Calculated properties

## Co4Ca3Ge4 (space group I-43m)
r2SCAN meta-GGA results
average volume per atom: 17.5 Å3/atom

## Cr2Nb2O11 (space group R-3m)
r2SCAN+U results
average volume per atom: 14.7 Å3/atom

## InAu2Ca (space group P6_3/mmc)
r2SCAN meta-GGA results
average volume per atom: 22.2 Å3/atom

## Sb4TeS2 (space group R-3m)
r2SCAN+rVV10 results
average volume per atom: 28.1 Å3/atom

## Li3Pb (space group Fm-3m)
r2SCAN meta-GGA results
average volume per atom: 18.6 Å3/atom
experimental value: volume 18.69 Å³/atom (diffraction)

## Al5Cu5Sc2 (space group P-6m2)
r2SCAN meta-GGA results
average volume per atom: 14.9 Å3/atom

## B20 rhenium monosilicide
r2SCAN meta-GGA results
average volume per atom: 13.5 Å3/atom
experimental value: volume 13.61 Å³/atom (diffraction)

## IrGeAs (space group P2_1/c)
r2SCAN meta-GGA results
average volume per atom: 17.1 Å3/atom

## CaIr2Si2 (space group I4/mmm)
r2SCAN meta-GGA results
average volume per atom: 16.7 Å3/atom

## Hf4CO (space group P2_1/c)
r2SCAN meta-GGA results
average volume per atom: 15.7 Å3/atom

## CdUO4 (cadmium uranate) (space group R-3m)
HSE06 hybrid DFT results
average volume per atom: 12.5 Å3/atom
experimental value: CdUO4 (Cmmm): volume 14.09 Å³/atom (diffraction)

## Rb2Pb2Pt2O7 (space group P-1)
HSE06 hybrid DFT results
average volume per atom: 17.1 Å3/atom

## Ca3TeSe2 (space group Immm)
r2SCAN+rVV10 results
average volume per atom: 27.8 Å3/atom

## Ni7Ge4 (space group Imm2)
r2SCAN meta-GGA results
average volume per atom: 12.0 Å3/atom

## TiPdF6 (space group R-3)
r2SCAN meta-GGA results
average volume per atom: 13.5 Å3/atom

## Cr2BaO4 (space group Pmmn)
r2SCAN+U results
average volume per atom: 13.5 Å3/atom
experimental value: volume 13.37 Å³/atom (diffraction)

## TiAmBa2O6 (space group P4/mmm)
r2SCAN meta-GGA results
average volume per atom: 14.8 Å3/atom

## PdMnO4 (space group I4_1md)
r2SCAN meta-GGA results
average volume per atom: 9.9 Å3/atom

## MoMgN2 (space group P6_3/mmc)
r2SCAN meta-GGA results
average volume per atom: 9.6 Å3/atom
experimental value: volume 9.68 Å³/atom (298 K, diffraction)

## rhombohedral bismuth ferrite
r2SCAN+U+rVV10 results
average volume per atom: 12.3 Å3/atom
experimental value: volume 12.47 Å³/atom (295 K, diffraction)

## Sc6Se2S3 (space group C2/m)
r2SCAN meta-GGA results
average volume per atom: 19.8 Å3/atom

## Zn2Ir2La (space group I4/mmm)
r2SCAN meta-GGA results
average volume per atom: 19.0 Å3/atom

## Li2Sr2Ge3 (space group Cmcm)
DFT (PBEsol) results
average volume per atom: 22.7 Å3/atom

## ZrBi12O20 (space group I23)
r2SCANh results
average volume per atom: 16.3 Å3/atom